vdW-DF-cx predicts that Mo$_3$Ni$_2$O$_8$ (No. 186) has an atomic volume of 10.7 A^3/atom.

When CdCsInTe3 (C2/c) is measured, the volume is 39.58 Å³/atom (293 K, diffraction). HSEsol gives CdCsInTe$_3$ (No. 15) an atomic volume of 39.6 A^3/atom.

Experimentally, NiS (P63/mmc) has a volume of 13.71 Å³/atom (300 K, diffraction). r2SCAN0 gives α-NiS (No. 194) an atomic volume of 14.8 A^3/atom.

revTPSS predicts that scheelite-type BaWO4 (I41/a) has an atomic volume of 16.9 A^3/atom.

Experiment gives Au3Ho (Pmmn) a volume of 19.13 Å³/atom (diffraction). BEEF-vdW predicts that Au$_3$Ho (No. 59) has an atomic volume of 20.6 A^3/atom.

MACE-MPA-0 (a learned potential that was trained on PBE), at its own relaxed structure and not DFT's gives Cl$_3$Er (No. 12) an atomic volume of 35.1 A^3/atom.

As measured, NaGe3P3 (Pmc21) has a volume of 22.51 Å³/atom (93 K, diffraction). BEEF-vdW gives NaGe3P3 (Pmc21) an atomic volume of 23.5 A^3/atom.

Measurements on CoP3 (Im-3) find a volume of 14.33 Å³/atom (diffraction). optB88-vdW gives skutterudite CoP$_3$ an atomic volume of 14.6 A^3/atom.

Experiment gives Rb2S (Fm-3m) a volume of 37.31 Å³/atom (diffraction). r2SCAN0 predicts that antifluorite Rb$_2$S has an atomic volume of 38.7 A^3/atom.

As measured, Mn2Sb (P4/nmm) has a volume of 18.17 Å³/atom (diffraction). MS2 predicts that Cu2Sb-type Mn$_2$Sb has an atomic volume of 16.3 A^3/atom.

Experiment gives Cl6Cs2FeNa (Fm-3m) a volume of 27.64 Å³/atom (300 K, diffraction). BEEF-vdW predicts that double perovskite Cl$_6$Cs$_2$FeNa has an atomic volume of 29.9 A^3/atom.

As measured, Mg (P63/mmc) has a volume of 23.24 Å³/atom (diffraction). PBE predicts that hcp Mg (No. 194) has an atomic volume of 22.9 A^3/atom.